Relaxed structures from a DFT study of Ge on Mo's site in MoS2 (P63/mmc)

They can include metastable forms and reference structures, such as a clean host or a free molecule. Learned potentials proposed many of the starting structures, and made any amorphous part.

A periodic cell (GeMo17S36, charge +1, atomic moments summing to 0.8 μB), relaxed in r2SCAN+rVV10:
54
Lattice="9.5196 0 0 4.7598 8.2442 0 0 0 12.4361" pbc="T T T"
S 4.763 0.9 1.51
S 7.962 6.43 1.499
S 11.089 6.427 1.506
S 1.633 0.873 1.576
S 7.896 0.892 1.578
S 3.163 3.659 1.565
S 6.359 3.664 1.561
S 9.507 3.732 1.579
S 4.766 6.427 1.559
Mo 3.255 1.807 3.104
Mo 6.262 1.814 3.107
Ge 9.536 1.845 3.11
Mo 4.763 4.587 3.104
Mo 7.902 4.678 3.106
Mo 11.127 4.669 3.104
Mo 6.417 7.253 3.103
Mo 9.523 7.333 3.104
Mo 12.632 7.26 3.101
S 1.636 0.87 4.635
S 7.894 0.891 4.633
S 3.162 3.661 4.643
S 6.359 3.664 4.649
S 9.507 3.733 4.634
S 4.765 6.427 4.648
S 4.762 0.899 4.7
S 7.961 6.431 4.71
S 11.09 6.428 4.701
S 3.172 1.832 7.773
S 6.346 1.831 7.772
S 9.519 1.832 7.772
S 4.759 4.58 7.772
S 7.932 4.579 7.773
S 11.105 4.579 7.772
S 6.344 7.328 7.774
S 9.519 7.329 7.776
S 12.693 7.329 7.772
Mo 1.589 0.919 9.324
Mo 4.763 0.921 9.325
Mo 7.937 0.92 9.325
Mo 3.176 3.667 9.324
Mo 6.349 3.667 9.324
Mo 9.523 3.667 9.324
Mo 4.763 6.415 9.325
Mo 7.935 6.415 9.325
Mo 11.111 6.415 9.324
S 3.171 1.831 10.877
S 6.347 1.832 10.877
S 9.519 1.831 10.877
S 4.758 4.579 10.876
S 7.931 4.578 10.875
S 11.106 4.579 10.876
S 6.345 7.328 10.876
S 9.521 7.327 10.873
S 12.692 7.328 10.877

A periodic cell (GeMo17S36, charge -2), relaxed in HSE06:
54
Lattice="9.5196 0 0 4.7598 8.2442 0 0 0 12.4361" pbc="T T T"
S 4.765 0.904 1.522
S 11.097 6.425 1.529
S 1.606 0.887 1.6
S 7.914 0.902 1.608
S 3.159 3.657 1.576
S 6.346 3.672 1.575
S 9.507 3.7 1.597
S 4.765 6.403 1.576
S 7.951 6.424 1.551
Mo 3.239 1.808 3.096
Mo 6.269 1.826 3.095
Ge 9.538 1.846 3.095
Mo 4.748 4.57 3.095
Mo 7.91 4.635 3.094
Mo 11.116 4.645 3.095
Mo 6.381 7.275 3.096
Mo 9.525 7.332 3.095
Mo 12.653 7.263 3.096
S 1.608 0.884 4.592
S 7.914 0.9 4.584
S 3.159 3.657 4.614
S 6.346 3.672 4.614
S 9.507 3.696 4.591
S 4.766 6.402 4.616
S 7.951 6.423 4.639
S 4.765 0.903 4.668
S 11.097 6.424 4.662
S 3.173 1.831 7.774
S 6.349 1.831 7.774
S 9.52 1.833 7.775
S 4.76 4.579 7.775
S 7.934 4.579 7.775
S 11.106 4.579 7.775
S 6.346 7.328 7.775
S 9.521 7.329 7.776
S 12.694 7.33 7.774
Mo 1.591 0.919 9.311
Mo 4.764 0.92 9.312
Mo 7.938 0.919 9.312
Mo 3.176 3.666 9.312
Mo 6.351 3.666 9.312
Mo 9.524 3.667 9.312
Mo 4.764 6.415 9.312
Mo 7.937 6.415 9.312
Mo 11.111 6.415 9.311
S 3.173 1.831 10.849
S 6.349 1.831 10.849
S 9.521 1.831 10.848
S 4.76 4.579 10.848
S 7.933 4.579 10.848
S 11.107 4.58 10.848
S 6.347 7.329 10.848
S 9.521 7.328 10.847
S 12.694 7.33 10.849

A periodic cell (GeMo17S36, charge +2), relaxed in HSE06 with forces of up to 0.24 eV/Å left:
54
Lattice="9.5196 0 0 4.7598 8.2442 0 0 0 12.4361" pbc="T T T"
S 7.715 0.784 1.341
S 1.69 0.782 1.567
S 4.71 0.907 1.605
S 6.318 3.694 1.618
S 9.452 3.813 1.606
S 4.772 6.337 1.591
S 7.95 6.417 1.609
S 11.069 6.364 1.606
S 3.115 3.628 1.713
Ge 9.384 1.727 2.449
Mo 6.298 1.856 3.082
Mo 12.708 7.26 3.06
Mo 3.204 1.763 3.236
Mo 4.744 4.56 3.175
Mo 11.07 4.634 3.239
Mo 7.897 4.664 3.208
Mo 6.364 7.249 3.163
Mo 9.525 7.335 3.163
S 8.237 1.094 4.321
S 1.648 0.839 4.646
S 4.849 0.911 4.694
S 6.346 3.631 4.69
S 3.152 3.656 4.739
S 9.483 3.808 4.698
S 4.728 6.416 4.679
S 7.94 6.445 4.74
S 11.159 6.499 4.687
S 3.175 1.829 7.772
S 6.349 1.829 7.773
S 9.524 1.835 7.776
S 4.761 4.577 7.769
S 7.944 4.58 7.772
S 11.101 4.578 7.77
S 6.353 7.333 7.769
S 9.521 7.331 7.774
S 12.697 7.333 7.769
Mo 1.596 0.921 9.301
Mo 4.767 0.923 9.3
Mo 7.943 0.923 9.301
Mo 3.18 3.67 9.294
Mo 6.356 3.671 9.292
Mo 9.528 3.672 9.305
Mo 4.771 6.419 9.292
Mo 7.942 6.419 9.296
Mo 11.115 6.418 9.295
S 3.174 1.836 10.83
S 6.349 1.84 10.825
S 9.523 1.833 10.832
S 4.76 4.583 10.822
S 7.931 4.584 10.829
S 11.114 4.585 10.829
S 6.349 7.327 10.828
S 9.523 7.328 10.827
S 12.697 7.323 10.821

A periodic cell (GeMo17S36), relaxed in HSE06:
54
Lattice="9.5196 0 0 4.7598 8.2442 0 0 0 12.4361" pbc="T T T"
S 4.747 0.913 1.547
S 7.976 6.422 1.524
S 11.078 6.407 1.528
S 1.624 0.862 1.601
S 7.88 0.877 1.601
S 3.192 3.679 1.572
S 6.354 3.668 1.575
S 9.502 3.707 1.608
S 4.766 6.452 1.583
Mo 6.258 1.833 3.104
Ge 9.536 1.835 3.113
Mo 3.228 1.857 3.104
Mo 4.771 4.606 3.103
Mo 11.143 4.632 3.104
Mo 7.912 4.661 3.104
Mo 6.443 7.26 3.103
Mo 9.522 7.325 3.103
Mo 12.609 7.25 3.102
S 1.627 0.859 4.61
S 7.878 0.875 4.609
S 3.192 3.679 4.635
S 6.354 3.667 4.632
S 9.503 3.71 4.604
S 4.766 6.452 4.623
S 4.747 0.912 4.66
S 7.976 6.422 4.683
S 11.079 6.407 4.678
S 3.173 1.833 7.791
S 6.347 1.832 7.79
S 9.52 1.832 7.791
S 4.76 4.581 7.791
S 7.934 4.58 7.791
S 11.106 4.58 7.791
S 6.346 7.329 7.792
S 9.521 7.331 7.793
S 12.693 7.329 7.791
Mo 1.591 0.92 9.325
Mo 4.764 0.922 9.325
Mo 7.937 0.92 9.325
Mo 3.177 3.668 9.325
Mo 6.351 3.668 9.325
Mo 9.524 3.668 9.325
Mo 4.764 6.417 9.325
Mo 7.937 6.416 9.325
Mo 11.111 6.416 9.325
S 3.172 1.833 10.859
S 6.348 1.833 10.859
S 9.52 1.832 10.859
S 4.76 4.581 10.858
S 7.933 4.58 10.858
S 11.106 4.58 10.858
S 6.347 7.329 10.858
S 9.522 7.329 10.857
S 12.693 7.33 10.859

A periodic cell (GeMo17S36, charge +1, net moment 1 μB), relaxed in DD-RSH-CAM with forces of up to 0.14 eV/Å left:
54
Lattice="9.5196 0 0 4.7598 8.2442 0 0 0 12.4361" pbc="T T T"
S 7.795 0.827 1.411
S 1.698 0.783 1.548
S 4.734 0.902 1.588
S 6.316 3.687 1.606
S 9.47 3.809 1.585
S 4.759 6.354 1.588
S 7.956 6.417 1.573
S 11.078 6.393 1.59
S 3.097 3.622 1.686
Ge 9.476 1.771 2.611
Mo 6.303 1.845 3.084
Mo 6.368 7.228 3.134
Mo 9.523 7.333 3.15
Mo 12.694 7.274 3.082
Mo 3.223 1.76 3.203
Mo 4.728 4.558 3.156
Mo 7.883 4.662 3.161
Mo 11.066 4.663 3.218
S 8.156 1.047 4.41
S 1.636 0.849 4.627
S 4.833 0.908 4.691
S 3.132 3.638 4.714
S 6.339 3.646 4.668
S 9.494 3.784 4.672
S 4.741 6.409 4.666
S 7.937 6.433 4.725
S 11.138 6.495 4.695
S 3.172 1.827 7.769
S 6.351 1.829 7.77
S 9.522 1.833 7.776
S 4.758 4.578 7.768
S 7.939 4.579 7.77
S 11.103 4.581 7.768
S 6.348 7.335 7.771
S 9.524 7.332 7.771
S 12.695 7.333 7.77
Mo 1.592 0.921 9.306
Mo 4.766 0.922 9.302
Mo 7.94 0.921 9.307
Mo 3.177 3.668 9.297
Mo 6.352 3.669 9.297
Mo 9.525 3.67 9.304
Mo 4.766 6.416 9.297
Mo 7.94 6.418 9.299
Mo 11.113 6.417 9.3
S 3.176 1.836 10.835
S 6.345 1.838 10.833
S 9.522 1.834 10.84
S 4.759 4.579 10.83
S 7.931 4.583 10.832
S 11.11 4.583 10.834
S 6.347 7.325 10.834
S 9.523 7.328 10.833
S 12.696 7.323 10.832

A periodic cell (GeMo17S36, charge -1, net moment 1 μB), relaxed in DD-RSH-CAM:
54
Lattice="9.5196 0 0 4.7598 8.2442 0 0 0 12.4361" pbc="T T T"
S 4.758 0.923 1.544
S 7.97 6.437 1.538
S 11.09 6.427 1.542
S 1.623 0.892 1.601
S 7.897 0.909 1.609
S 3.179 3.685 1.582
S 6.353 3.686 1.581
S 9.504 3.712 1.608
S 4.769 6.447 1.591
Mo 3.236 1.849 3.106
Mo 6.27 1.844 3.106
Ge 9.557 1.864 3.11
Mo 4.763 4.601 3.106
Mo 11.133 4.647 3.107
Mo 7.907 4.665 3.107
Mo 6.429 7.284 3.106
Mo 9.521 7.341 3.106
Mo 12.631 7.282 3.106
S 1.625 0.89 4.613
S 7.897 0.908 4.603
S 3.18 3.685 4.631
S 6.353 3.685 4.631
S 9.505 3.712 4.608
S 4.769 6.447 4.621
S 4.759 0.923 4.668
S 7.97 6.437 4.675
S 11.091 6.427 4.67
S 3.173 1.832 7.789
S 6.348 1.832 7.788
S 9.519 1.833 7.789
S 4.759 4.581 7.79
S 7.934 4.58 7.789
S 11.106 4.58 7.788
S 6.345 7.329 7.79
S 9.521 7.33 7.791
S 12.693 7.33 7.788
Mo 1.59 0.92 9.323
Mo 4.764 0.921 9.324
Mo 7.938 0.92 9.324
Mo 3.176 3.668 9.324
Mo 6.351 3.668 9.324
Mo 9.524 3.668 9.324
Mo 4.763 6.417 9.324
Mo 7.937 6.416 9.324
Mo 11.111 6.416 9.324
S 3.172 1.832 10.859
S 6.348 1.832 10.859
S 9.52 1.832 10.859
S 4.76 4.58 10.858
S 7.933 4.58 10.858
S 11.106 4.58 10.858
S 6.346 7.33 10.858
S 9.521 7.329 10.857
S 12.693 7.33 10.859

A periodic cell (GeMo17S36, charge -2), relaxed in DD-RSH-CAM:
54
Lattice="9.5196 0 0 4.7598 8.2442 0 0 0 12.4361" pbc="T T T"
S 4.765 0.903 1.517
S 7.95 6.423 1.546
S 11.096 6.425 1.523
S 1.61 0.884 1.598
S 7.912 0.901 1.607
S 3.157 3.655 1.574
S 6.346 3.669 1.572
S 9.507 3.706 1.595
S 4.764 6.405 1.575
Mo 3.244 1.805 3.096
Mo 6.266 1.82 3.095
Ge 9.54 1.847 3.095
Mo 4.75 4.571 3.095
Mo 7.913 4.639 3.094
Mo 11.117 4.651 3.095
Mo 6.386 7.276 3.096
Mo 9.525 7.333 3.095
Mo 12.647 7.263 3.097
S 1.613 0.881 4.594
S 7.911 0.898 4.587
S 3.157 3.656 4.617
S 6.347 3.67 4.616
S 9.507 3.701 4.593
S 4.764 6.404 4.619
S 7.951 6.423 4.644
S 4.765 0.902 4.675
S 11.096 6.424 4.668
S 3.174 1.831 7.773
S 6.349 1.831 7.772
S 9.521 1.833 7.773
S 4.76 4.58 7.773
S 7.935 4.579 7.773
S 11.106 4.58 7.773
S 6.346 7.327 7.774
S 9.522 7.329 7.775
S 12.695 7.33 7.772
Mo 1.59 0.917 9.31
Mo 4.763 0.919 9.311
Mo 7.937 0.918 9.311
Mo 3.175 3.666 9.311
Mo 6.349 3.665 9.311
Mo 9.522 3.667 9.312
Mo 4.762 6.414 9.312
Mo 7.936 6.414 9.311
Mo 11.111 6.414 9.311
S 3.173 1.831 10.85
S 9.521 1.832 10.849
S 7.933 4.58 10.849
S 11.107 4.58 10.85
S 6.347 7.33 10.85
S 9.522 7.329 10.848
S 6.349 1.831 10.851
S 4.76 4.58 10.85
S 12.694 7.331 10.85

A periodic cell (GeMo17S36, charge +2), relaxed in DD-RSH-CAM with forces of up to 0.17 eV/Å left:
54
Lattice="9.5196 0 0 4.7598 8.2442 0 0 0 12.4361" pbc="T T T"
S 7.768 0.813 1.406
S 1.694 0.779 1.549
S 4.721 0.907 1.601
S 6.329 3.686 1.615
S 9.449 3.807 1.593
S 4.769 6.368 1.595
S 7.959 6.417 1.595
S 11.073 6.372 1.601
S 3.132 3.636 1.681
Ge 9.464 1.764 2.589
Mo 6.292 1.851 3.095
Mo 12.688 7.261 3.079
Mo 3.202 1.788 3.207
Mo 4.749 4.571 3.163
Mo 11.085 4.626 3.213
Mo 7.895 4.662 3.197
Mo 6.387 7.248 3.157
Mo 9.521 7.331 3.156
S 8.149 1.047 4.392
S 1.625 0.839 4.638
S 4.816 0.916 4.691
S 6.344 3.641 4.689
S 3.154 3.656 4.718
S 9.479 3.775 4.682
S 4.738 6.422 4.676
S 7.948 6.439 4.736
S 11.139 6.475 4.689
S 3.173 1.827 7.771
S 6.348 1.827 7.769
S 9.523 1.833 7.775
S 4.758 4.577 7.767
S 7.942 4.579 7.767
S 11.101 4.578 7.766
S 6.351 7.334 7.767
S 9.521 7.332 7.771
S 12.695 7.331 7.766
Mo 1.594 0.92 9.299
Mo 4.765 0.922 9.297
Mo 7.942 0.922 9.298
Mo 3.178 3.67 9.291
Mo 6.354 3.67 9.287
Mo 9.526 3.672 9.3
Mo 4.768 6.418 9.289
Mo 7.94 6.419 9.292
Mo 11.113 6.416 9.292
S 3.174 1.836 10.828
S 6.348 1.839 10.822
S 9.521 1.833 10.83
S 4.759 4.582 10.82
S 7.929 4.584 10.823
S 11.112 4.584 10.826
S 6.348 7.327 10.825
S 9.523 7.326 10.825
S 12.695 7.323 10.819

A periodic cell (GeMo17S36), relaxed in DD-RSH-CAM with forces of up to 0.14 eV/Å left:
54
Lattice="9.5196 0 0 4.7598 8.2442 0 0 0 12.4361" pbc="T T T"
S 4.748 0.913 1.548
S 7.973 6.422 1.528
S 11.079 6.409 1.525
S 1.623 0.861 1.597
S 7.883 0.877 1.596
S 3.185 3.675 1.573
S 6.354 3.668 1.575
S 9.503 3.712 1.604
S 4.766 6.45 1.582
Mo 6.263 1.832 3.104
Ge 9.536 1.837 3.113
Mo 3.228 1.853 3.103
Mo 4.771 4.606 3.103
Mo 11.139 4.637 3.103
Mo 7.918 4.657 3.103
Mo 6.438 7.266 3.103
Mo 9.526 7.327 3.103
Mo 12.612 7.252 3.102
S 1.626 0.858 4.613
S 7.881 0.875 4.613
S 3.186 3.675 4.633
S 6.355 3.667 4.632
S 9.504 3.714 4.608
S 4.766 6.45 4.624
S 4.749 0.912 4.658
S 7.973 6.422 4.678
S 11.08 6.409 4.68
S 3.173 1.833 7.79
S 6.347 1.832 7.789
S 9.52 1.832 7.789
S 4.761 4.581 7.79
S 7.934 4.58 7.791
S 11.107 4.58 7.79
S 6.347 7.329 7.791
S 9.521 7.331 7.793
S 12.694 7.33 7.79
Mo 1.589 0.92 9.325
Mo 4.763 0.921 9.326
Mo 7.936 0.92 9.325
Mo 3.176 3.667 9.325
Mo 6.35 3.667 9.325
Mo 9.523 3.667 9.325
Mo 4.763 6.416 9.326
Mo 7.936 6.415 9.325
Mo 11.111 6.415 9.326
S 3.173 1.833 10.861
S 6.348 1.833 10.861
S 9.52 1.832 10.861
S 4.761 4.581 10.86
S 7.934 4.58 10.859
S 11.107 4.58 10.86
S 6.347 7.33 10.86
S 9.522 7.33 10.858
S 12.693 7.33 10.861

A periodic cell (GeMo17S36, net moment 2 μB), relaxed in DD-RSH-CAM with forces of up to 0.31 eV/Å left:
54
Lattice="9.5196 0 0 4.7598 8.2442 0 0 0 12.4361" pbc="T T T"
S 4.764 0.902 1.514
S 7.966 6.434 1.527
S 11.086 6.43 1.52
S 1.625 0.884 1.6
S 7.891 0.89 1.597
S 3.157 3.656 1.59
S 6.36 3.665 1.588
S 9.515 3.719 1.599
S 4.762 6.421 1.589
Mo 3.271 1.798 3.104
Mo 6.256 1.803 3.103
Ge 9.541 1.854 3.112
Mo 4.747 4.566 3.104
Mo 7.909 4.673 3.104
Mo 11.126 4.681 3.104
Mo 6.407 7.261 3.104
Mo 9.525 7.336 3.104
Mo 12.624 7.271 3.103
S 1.628 0.882 4.611
S 7.889 0.888 4.613
S 3.157 3.656 4.617
S 6.36 3.664 4.619
S 9.515 3.721 4.612
S 4.763 6.421 4.619
S 4.765 0.901 4.694
S 7.967 6.433 4.681
S 11.087 6.43 4.687
S 3.173 1.832 7.791
S 6.347 1.832 7.791
S 9.52 1.832 7.791
S 4.76 4.58 7.792
S 7.933 4.58 7.792
S 11.106 4.579 7.791
S 6.346 7.328 7.792
S 9.52 7.33 7.793
S 12.693 7.329 7.791
Mo 1.59 0.92 9.325
Mo 4.764 0.922 9.325
Mo 7.938 0.92 9.325
Mo 3.177 3.668 9.325
Mo 6.351 3.667 9.325
Mo 9.524 3.667 9.325
Mo 4.764 6.417 9.325
Mo 7.937 6.416 9.325
Mo 11.111 6.416 9.324
S 3.172 1.832 10.859
S 6.348 1.832 10.859
S 9.52 1.832 10.858
S 4.76 4.58 10.857
S 7.933 4.579 10.857
S 11.106 4.58 10.858
S 6.346 7.329 10.858
S 9.521 7.329 10.856
S 12.693 7.329 10.858
